First-principles data

Crystal & Symmetry & experimental value & Theory & Remark & Volume [Å³/atom] \\
\hline
Sc4BiS3 & Pmmm & - & PET-OMat-S (machine-learned potential) & - & 20.3 \\
Co2BiO6 & P-31m & - & DFT (PBEsol) & - & 10.7 \\
chalcopyrite cadmium tin diarsenide & I-42d & - & DFT (r2SCAN) & - & 28.4 \\
Sc4S4Se & P-1 & - & DFT (PBEsol) & - & 19.5 \\
ZnVO3 & Cmcm & - & TM & - & 14.2 \\
anti-NiAs-type niobium(III) nitride & - & volume = 10.55 Å³/atom (diffraction) & DFT (PBEsol) & - & 10.4 \\
MnFe3Co2SnSi & P-4m2 & - & hybrid DFT (HSE06) & doubtful: the cell isn't fully relaxed & 13.0 \\
Cs4Rb4TeSe3 & I4mm & - & DFT (r2SCAN) & - & 49.0 \\
CaMgGa3 & I-4m2 & - & DFT (r2SCAN) & - & 20.6 \\
Ir2ZnAl & P4/mmm & - & r2SCAN+SOC & - & 13.4 \\
Ca2MgZnN & P4/mmm & - & HSE12s & - & 20.7 \\
Pb4SSe3 & P4/mmm & - & DFT (PBEsol) & - & 27.8 \\
NaCl-type lutetium monoselenide & - & volume = 21.67 Å³/atom (diffraction) & DFT (PBEsol) & - & 21.4 \\
copper(II) tantalate (CuTa2O6) & P-1 & - & DFT (PBEsol) & not the ground state & 12.4 \\
Sc3Cu2AgSe6 & P-31m & - & DFT (PBEsol) & - & 19.3 \\
boron monoselenide (BSe) & P-3m1 & - & rVV10 & - & 16.8 \\
K2Na2PdPtAs4 & C2/m & - & MACE-MPA-0 (machine-learned potential) & - & 25.1 \\
FrAg2CuS2 & C2/m & - & PET-MAD-S 1.6 (machine-learned potential) & doubtful: it relaxed to a cell whose proportions differ from the given one's by over 8% & 31.1 \\
MnPd4Cu4 & I4/mmm & - & DFT (PBEsol) & - & 13.0 \\
Zr4TiIn5 & P4/mmm & - & DFT (PBEsol) & - & 20.7 \\
CoCu3In6 & P3m1 & - & DFT (r2SCAN) & - & 18.6 \\
BaSrCuSb & F-43m & - & DFT (PBEsol) & - & 31.2 \\
BaSrSbI & R3m & - & hybrid DFT (HSE06) & - & 43.4 \\
LiCu2Ag2Zn4 & Immm & - & HSE03 & - & 14.6 \\